compound, space group, system, lab value, theory, calculated E_gap [eV]
marcasite ferrous disulfide, Pnnm, -1% biaxial strain in the (001) plane, -, DFT-r2SCAN, 1.4
V3Ti4N7, C2/m, +1% uniaxial strain along [100], -, DFT-PBEsol, 0.0
NaScHfTiO6, F-43m, -, -, DFT-r2SCAN, 1.5
anatase HfO2, I41/amd, -, HfO2 (P21/c): band gap = 5.9 eV, AM05, 4.3
MoW3Se8, Imm2, -2.25% biaxial strain in the (010) plane, -, DFT-HSE06, 1.4
InAl2N3, Cc, -1.5% biaxial strain in the (001) plane, -, HSE06@PBE, 3.4
PbK4O4, P-1, at 1 GPa, -, HSE06@PBE, 3.3
NaMo6Se8, R-3, +3% biaxial strain in the (10-10) plane, -, GFN1-xTB (tight binding), 0.0
Al2LuYO6, P-3m1, -, -, mBJ, 5.6
TiGeO4, P-421m, -1.5% biaxial strain in the (001) plane, -, DFT-PBE, 1.4
HfSr2Si2O8, P4bm, -, -, DFT-r2SCAN, 4.3
HfZr2N3, Immm, -, -, DFT-r2SCAN, 0.0
rhombohedral germanium(II) telluride, -, -, optical gap = 0.5 eV, PBE0@PBE, 1.3
Ga2InHg3C3, P-62m, -, -, DFT-r2SCAN, 0.0
GeSi7, Cmm2, at 4.5 GPa, -, DFT-PBE, 0.2
In3AlGa2N6, P31m, +3% uniaxial strain along [0001], -, PBE0@PBE, 2.0
InCa2Ge, Fmmm, on the lattice of Ca2CdGe, -, WC, 0.0
TlCl (thallium monochloride), Fm-3m, -, "TlCl (cubic, Pm-3m): band gap = 3.2 eV", HSE06@PBE, 3.3
CsCl-type RbBr, Pm-3m, -, "RbBr (rocksalt, Fm-3m): band gap = 7.4 eV", DFT (LDA), 4.1
MoW3S6Se2, P3m1, -1.5% uniaxial strain along [11-20], -, optB88-vdW, 0.7
Cd3Pd3Sb2, Pm, +3% biaxial strain in the (010) plane, -, DFT-PBE, 0.0
sudburyite (PdSb), P63/mmc, -, "band gap = 0 eV (B8_1, a metal, no gap)", SCAN, 0.0
TaNb3N4, P-6m2, -1.5% uniaxial strain along [0001], -, PW91, 0.0
Sb2S3, Pnma, "+1.5% uniaxial strain along [010], other dimensions held", "unstrained Sb2S3 (Pnma): band gap = 1.78 eV (298 K, direct)", DFT (LDA), 1.1